Computed values

Compound  Symmetry  Functional  V/N [Å^3/atom]  expt.
trigonal GaInTe  P3m1  MACE-MPA-0 (machine-learned potential)  28.2  -
monoclinic IrPt2Rh3Ru  Cm  r2SCAN  14.2  -
orthorhombic BiO8SbSc2  Immm  MACE-MPA-0 (machine-learned potential)  12.8  -
ZrNbVGe6  P2  SG4  15.9  -
rock-salt lithium iodide  -  PBEsol  25.9  volume = 27.00 Å³/atom (diffraction)
orthorhombic Hf4Sb2VZr2  Amm2  HSE06  21.3  -
tetragonal Cu8Rh  I4/mmm  PBEsol  11.6  -
hexagonal Al6NiZn2  P-62m  r²SCAN+rVV10  14.9  -
tetragonal Ge2Ru3V  P4/mmm  PBEsol  13.4  -
tetragonal MoTa4V  I4/mmm  r2SCAN  16.8  -
orthorhombic Al3B2N5  Imm2  r2SCAN  8.5  -
orthorhombic CoMoTa6W4  Imm2  PET-OMat-S (machine-learned potential)  16.6  -
monoclinic Cu4K3NaS4  C2/m  PET-MAD-S 1.6+D3(BJ) (machine-learned potential)  20.1  -
tetragonal Ge2NSc4  I4/mmm  r2SCAN  18.3  -
NaCuZrTe3  Pnma  r2SCAN  27.8  -
cubic CuMg2Ni  Fm-3m  PBEsol  14.3  -
tetragonal MgP2Pd5Y  P4/mmm  r2SCAN  15.8  -
cubic Br6Cs2Ta  Fm-3m  PBEsol  33.5  -
tetragonal AgBaNaSe4Sn  I-4  PBEsol  28.2  -
monoclinic N6ScY5  C2/m  r²SCAN+rVV10  14.0  -
tetragonal AlAsHf2Ni2  I-42d  r2SCAN  16.7  -
monoclinic AlGa3InP5  Cm  PET-OMat-S (machine-learned potential)  21.9  -
Mg3SnSe4  I-42m  PBEsol  28.7  -
monoclinic In4PoRb4Te3  Cm  r2SCAN  40.4  -
Hg6TeS5  P1  PBEsol  24.7  -
hexagonal PRbZn  P63/mmc  r2SCAN  26.1  -
cubic GeNiRh2  Fm-3m  r2SCAN  12.9  -
monoclinic O4SnZr  C2/c  r²SCAN+rVV10  11.4  -
monoclinic AsGa3In2P4  Cm  r2SCAN  22.8  -
ZrCoGe  Pnma  PBEsol  15.0  -
Hf3Ru3Ge2Si  P-62m  HISS  15.7  -
hexagonal AsCsNaRb  P63mc  MACE-MPA-0 (machine-learned potential)  40.4  -